Computed values

## Mo3TiN4 (space group P6_3/mmc, hexagonal), S atom occupying a N lattice site (S(N)) (next to 6 Mo), 1 in 16
DFT (r2SCAN) results
lattice constant a: 5.798 Å
lattice constant c: 5.633 Å
mean distance from the doped site to its 6 nearest neighbours: 2.369 Å
change in volume per atom: 3.788 %

## Ga2Al2AsSb3 (space group Pm), Te substituting for As (next to 1 Al and 3 Ga), 1 in 4
DFT (r2SCAN) results
lattice constant a: 8.732 Å
lattice constant b: 4.303 Å
lattice constant c: 11.99 Å
mean distance from the doped site to its 4 nearest neighbours: 2.761 Å
change in volume per atom: 2.305 %

## IrMnCrSi (space group F-43m, cubic), Ni atom occupying a Si lattice site (Ni(Si)), 1 in 8
DFT (r2SCAN) results
lattice constant a: 6.013 Å
mean distance from the doped site to its 8 nearest neighbours: 2.643 Å
change in volume per atom: -1.563 %

## Co8N (space group Fm-3m, cubic)
DFT (r2SCAN) results
lattice constant a: 7.172 Å

## RhZr3Hf3Sb2 (space group P31m, trigonal), Ta atom occupying a Hf lattice site (Ta(Hf)), 1 in 9
DFT (r2SCAN) results
lattice constant a: 7.786 Å
lattice constant c: 3.635 Å
mean distance from the doped site to its 2 nearest neighbours: 2.605 Å
change in volume per atom: -0.720 %

## Ga2InAu2 (space group P6_3/mmc, hexagonal)
DFT (r2SCAN) results
lattice constant a: 4.219 Å
lattice constant c: 13.08 Å
experimental value: a = 4.21, c = 12.986 Å (single crystal, 293 K, single-crystal X-ray diffraction)

## NiAs-type SnIr (space group P6_3/mmc, hexagonal), Mn atom occupying an Ir lattice site (Mn(Ir)), 8.33% Mn
DFT (r2SCAN) results
lattice constant a: 4.026 Å
lattice constant c: 5.592 Å
mean distance from the doped site to its 8 nearest neighbours: 2.788 Å
change in volume per atom: 1.095 %

## VWSi4 (space group P4/mmm)
DFT (r2SCAN) results
lattice constant a: 3.168 Å
lattice constant c: 7.774 Å

## In4GaAlSb6 (space group Pmm2)
DFT (r2SCAN) results
lattice constant a: 5.614 Å
lattice constant b: 5.856 Å
lattice constant c: 9.563 Å

## InPdU (space group P-62m, hexagonal), Ni atom occupying a Pd lattice site (Ni(Pd)) (next to 6 In and 3 U), 11.1% Ni
DFT (PBEsol) results
lattice constant a: 7.152 Å
lattice constant c: 4.193 Å
mean distance from the doped site to its 9 nearest neighbours: 2.787 Å
change in volume per atom: -1.023 %

## Sb4Te3 (space group C2/m, monoclinic), Mn atom occupying a Sb lattice site (Mn(Sb)) (site 4 of 4), 1 in 24
rVV10 results
lattice constant a: 7.584 Å
lattice constant b: 4.368 Å
lattice constant c: 28.32 Å
mean distance from the doped site to its 6 nearest neighbours: 2.932 Å
change in volume per atom: -1.456 %

## TiN, Ga atom occupying a Ti lattice site (Ga(Ti)), 1 in 16
DFT (r2SCAN) results
lattice constant a: 4.242 Å
mean distance from the doped site to its 6 nearest neighbours: 2.096 Å
change in volume per atom: 0.132 %

## In2CdS2Se2 (space group C2, monoclinic)
hybrid DFT (HSE06) results
lattice constant a: 8.209 Å
lattice constant b: 11.41 Å
lattice constant c: 5.835 Å

## ReGe5N6O3 (space group P1), close pair
hybrid DFT (HSE06) results
lattice constant a: 7.512 Å
lattice constant b: 7.583 Å
lattice constant c: 7.912 Å
shortest distance between the two Re atoms: 2.566 Å

## GaTi4C3 (space group P6_3/mmc, hexagonal), Nb atom occupying a Ti lattice site (Nb(Ti)) (3-fold site), 3.12% Nb
DFT (r2SCAN) results
lattice constant a: 3.084 Å
lattice constant c: 23.17 Å
mean distance from the doped site to its 3 nearest neighbours: 2.104 Å
change in volume per atom: 0.188 %

## Cu4Y3Si4 (space group C2/m, monoclinic), Co atom occupying a Cu lattice site (Co(Cu)), 1 in 12
DFT (PBEsol) results
lattice constant a: 7.660 Å
lattice constant b: 13.49 Å
lattice constant c: 4.081 Å
mean distance from the doped site to its 5 nearest neighbours: 2.421 Å
change in volume per atom: -0.487 %